Calculated properties

Task: estimate the HSE06+D3(BJ) result for Re2SSeTe2 (P3m1) (remark: doubtful).
Answer: total magnetic moment per atom 0.27 μB per atom

Q: What does rev-vdW-DF2 give for HfV2S3Se3 (P3m1)?
A: The total magnetic moment per atom is 0.23 μB per atom.

Q: What does r2SCAN give for MgVO3 (Cmcm) (biaxially strained by +0.8% in the (100) plane)?
A: The total magnetic moment per atom is 0.20 μB per atom.

Q: What does r2SCAN give for MnGeN2 (manganese germanium nitride) (P6_3/mmc) (using the CoGeN2 cell parameters)?
A: The total magnetic moment per atom is 0.72 μB per atom.

Q: What does optB88-vdW give for VCu3 (Pm-3m) (on the lattice of VIr3)?
A: The total magnetic moment per atom is 0.80 μB per atom.

Q: What does PBEsol+SOC give for Ag2RuBr6 (Fm-3m) (using the K2RuBr6 cell parameters)?
A: The total magnetic moment per atom is 0.22 μB per atom.

Q: What does r2SCAN+rVV10 give for MnPdPt2O6 (Cmmm) (remark: not the ground state)?
A: The total magnetic moment per atom is 0.50 μB per atom.

Task: estimate the HSE06 result for Ta2Mn2IrRh3 (Fmmm) (remark: doubtful: it relaxed to a cell whose proportions differ from the given one's by over 8%).
Answer: total magnetic moment per atom 0.99 μB per atom

Q: What does PBEsol give for YCo2Sn (I4/mmm) (using the YRh2Sn cell parameters)?
A: The total magnetic moment per atom is 0.28 μB per atom.

Q: What does HSE06 give for SrMnSn (P4/nmm)?
A: The total magnetic moment per atom is 0.00 μB per atom.

Task: estimate the HSE12s result for double perovskite barium manganese tungstate (Fm-3m) (remark: not the ground state).
Answer: total magnetic moment per atom 0.50 μB per atom

Q: What does LDA give for Mn2SnS4 (Cmmm) (+2.25% shear strain between [010] and [100])?
A: The total magnetic moment per atom is 0.00 μB per atom.

Task: estimate the PBEsol+SOC result for GdCuO2 (P63/mmc) (-3% biaxial strain in the (0001) plane, other dimensions held).
Answer: total magnetic moment per atom 1.74 μB per atom

Task: estimate the HSE06 result for FeCd3Se4 (P-42m).
Answer: total magnetic moment per atom 0.00 μB per atom

Q: What does PBEsol+SOC give for Ti3RuCd2 (P4/mmm)?
A: The total magnetic moment per atom is 0.11 μB per atom.

Q: What does r2SCAN+rVV10 give for γ-nickel orthosilicate?
A: The total magnetic moment per atom is 0.57 μB per atom.

Q: What does HISS give for Mn2FeSi (F-43m) (remark: not the ground state; doubtful: the cell isn't fully relaxed)?
A: The total magnetic moment per atom is 2.75 μB per atom.

Task: estimate the PBEsol result for HoCo3B2 (P6/mmm) (+3% strain along [11-20], no Poisson relaxation).
Answer: total magnetic moment per atom 0.69 μB per atom
Measurements on unstrained HoCo3B2 (P6/mmm) find a saturation moment per atom of 1.627 μB (magnetization at 4.2 K up to 7 T).

Q: What does LDA give for Co4PtNi (P6/mmm) (at 6 GPa)?
A: The total magnetic moment per atom is 1.30 μB per atom.

Q: What does PBEsol+SOC give for Pt3Ni2In (P4/mmm)?
A: The total magnetic moment per atom is 0.22 μB per atom.

Q: What does r2SCAN+D3(BJ)-ATM give for YMoO3 (Pnma) (uniaxial [001] strain of -1.2%) (remark: not the ground state)?
A: The total magnetic moment per atom is 0.60 μB per atom.

Q: What does r2SCAN+SOC give for ReMo2Mn (F-43m) (remark: not the ground state; doubtful)?
A: The total magnetic moment per atom is 0.55 μB per atom.

Q: What does HSE12s give for Co2B (dicobalt boride) (I4/mcm) (under 8 GPa) (remark: doubtful: it relaxed to a cell whose proportions differ from the given one's by over 8%)?
A: The total magnetic moment per atom is 1.25 μB per atom.
In the lab, Co2B (Al2Cu type, I4/mcm) at ambient pressure shows a saturation moment per atom of 0.507 μB (bulk magnetic measurements).

Q: What does LDA give for YNi3Mn2 (P6/mmm)?
A: The total magnetic moment per atom is 1.26 μB per atom.